Calculated properties

With GFN1-xTB (tight binding), we obtain for Cl4 Cu2 Mg1 (Aem2) (remark: doubtful) a hole mass (harmonic mean over directions) of 5.022 m_e.
Calculations on Cu1 In2 Na1 Se4 (Ama2) with DFT-r2SCAN yield a formation energy of -0.7 eV/atom.
With DFT-r2SCAN, we obtain for kyanite (Al2SiO5) (P-1) (-2.4% biaxial strain in the (100) plane) a volume of 9 Å³/atom. In experiments on unstrained Al2SiO5 (P-1), the volume is 9.19 Å³/atom (diffraction).
Calculations on ordered Cd0.8Hg0.2O (C2/m) (+3.6% (001) biaxial strain, out-of-plane dimension fixed) with DFT-r2SCAN (remark: doubtful: the average over energy may be far from the value at the Fermi level itself, and can even change the other way) yield a density of states within about 0.2 eV of the Fermi level of 0.246 states/eV per atom.
With DFT-HSE06, we obtain for SrMgAg5 (I-4m2) an elastic constant C33 of 103.6 GPa, an elastic constant C44 of 17.79 GPa, a Poisson's ratio (Hill average) of 0.347, a longitudinal speed of sound in a polycrystal of 3.368 km/s, a transverse speed of sound in a polycrystal of 1.632 km/s and an elastic Debye temperature of 196.9 K.
With AM05, we obtain for Al1 Hf1 Ir2 (Fm-3m) a volume of 15 Å³/atom.
Calculations on Ni2AgAuSe8 (C2/m) with PET-OMat-S (machine-learned potential) yield a lowest optical phonon at the zone centre (negative if imaginary) of 56.08 cm⁻¹.
Calculations on Co1 Ni2 Sn8 (P-1) with DFT (LDA) yield a formation energy of 0.0 eV/atom.
Calculations on Cu7Ag (Fm-3m) with PET-OMAD-S (machine-learned potential) yield a lowest optical phonon at the zone centre (negative if imaginary) of 91.28 cm⁻¹.
Calculations on Co3 Ir3 W2 (P-6m2) with DFT-r2SCAN (remark: doubtful: it includes the strain energy of another functional's geometry) yield a formation energy of -0.2 eV/atom.
Calculations on Cs1 Nb1 S2 (P-6m2) with DFT-PBEsol yield a shear modulus (Hill average) of 47.47 GPa, a Young's modulus (Hill average) of 117.8 GPa, an elastic constant C11 of 140.0 GPa, an elastic constant C12 of 49.75 GPa, an elastic constant C13 of 30.67 GPa and an elastic constant C33 of 180.4 GPa.
With GW (G0W0@r2SCAN), we obtain for Pb1 S4 Sr3 (P4/mmm) a calculated band gap of 2.3 eV.
Calculations on O3 Sb1 Ti1 (R3m) with MS2 (remark: doubtful: it includes the strain energy of another functional's geometry) yield a formation energy of -2.1 eV/atom.
Calculations on C9H8ClNO3 (P-1) (under 1.5 GPa) with TASK yield a mean electron effective mass of 4.28 m_e.
With r2SCAN+D3(BJ)-ATM, we obtain for C7H5P (Pc) (remark: doubtful) a hole mass (harmonic mean over directions) of 2.657 m_e.
With r2SCAN+SOC, we obtain for Co1 Ge3 Ni3 Zr2 (Amm2) (-1% equibiaxial strain in (001)) a volume of 14 Å³/atom.
Calculations on Cs2RbLaF6 (Fm-3m) with DFT-r2SCAN yield a volume of 25 Å³/atom.
With DFT (LDA), we obtain for As2 Cu1 La1 Na1 Ni1 (P-6m2) (+1.6% equibiaxial strain in (0001)) a density of states within about 0.4 eV of the Fermi level of 0.582 states/eV per atom.
Calculations on KBiSSe (R3m) (R3m order with 50% unlike pairs) with r2SCAN-L yield a calculated band gap of 1.5 eV.
With DSH, we obtain for SrYF5 (P4/mmm) a calculated smallest direct gap of 11.67 eV.
Calculations on Zr4NiGaN2 (P-6m2) (-0.75% biaxial strain in the (0001) plane) with DFT-PBEsol yield a volume of 15 Å³/atom.
With PET-OMat-S (machine-learned potential), we obtain for Bi1 Ti2 (I4/mmm) (under 2 GPa) a volume of 20 Å³/atom.
With DFT-r2SCAN, we obtain for Ni2GeSi (P4/nmm) (+1.5% biaxial strain in the (001) plane) a mean in-plane stress, positive in tension of 3.698 GPa.
Calculations on Al5 Co2 Ir2 Ni1 (P-1) (ordered, space group P-1) with DFT-PBEsol yield a formation energy of -0.7 eV/atom.